r²SCAN+rVV10 run on BiTcO5 (space group P-1) finished: modulus of elasticity in shear = 11 GPa, E = 27 GPa
r2SCAN meta-GGA run on MgMo2Si2(210) (space group P4/mbm, no. 127) finished: WF = 4.20 eV
r²SCAN+U run on CuGaAlO4 (space group P4122) finished: bulk modulus K = 209 GPa
r²SCAN+rVV10 run on LiGaAlSbO6 (space group Pna2_1, no. 33) finished: modulus of elasticity in shear = 63 GPa, E = 166 GPa
DFT (PBEsol) run on TaB (space group Cmcm, no. 63) finished: atomic volume = 11.1 Å3/atom [lab value: volume 11.21 Å³/atom (diffraction)]
r2SCAN meta-GGA run on Ni2TiSn(001) (space group P4/mmm, no. 123), without spin polarization finished: WF = 4.68 eV
HSE06+D3 run on Cs4Mg3As2S2 (space group Cccm, no. 66) finished: atomic volume = 33.6 Å3/atom
r²SCAN+U run on GdTiO3 (space group Pnma, no. 62) finished: bulk modulus K = 188 GPa
optB88-vdW run on Cu2ReCl6 (space group R-3) finished: mass per unit volume = 4.46 g/cm3, energy above the lowest-energy combination of other phases = 46 meV per atom
a learned potential, in random cells that it relaxed and DFT didn't run on Fe2TiO5 (space group Cmcm), pair: Fe Ti finished: ordering energy ΔE_ord from a machine-learned interatomic potential, in cells optimised with that potential and not with DFT = 0.0 meV per atom
r2SCAN meta-GGA run on ScInTe2 (space group R-3m) finished: bulk modulus K = 34 GPa
r2SCAN meta-GGA run on CsIr3O6 (space group Cmcm, no. 63) finished: mass per unit volume = 7.63 g/cm3, energy above the lowest-energy combination of other phases = 72 meV per atom, E_coh = 4.87 eV per atom, DOS(EF) = 0.82 per eV per atom
r2SCAN meta-GGA run on GaRe2O6(20-21) (space group P-31m, no. 162) finished: surface energy = 0.85 J m-2
r²SCAN+rVV10 run on Pb3Ti2W2O13 (space group Fmm2, no. 42) finished: net magnetic moment μ = 0.00 μB per atom
r2SCAN meta-GGA run on Hf2ZrOs4Ir2Al2Si (space group P-3m1, no. 164) finished: bulk modulus K = 248 GPa
HSE06 hybrid DFT run on Ni2SnBr6 (space group P-31c, no. 163) finished: calculated Eg = 2.53 eV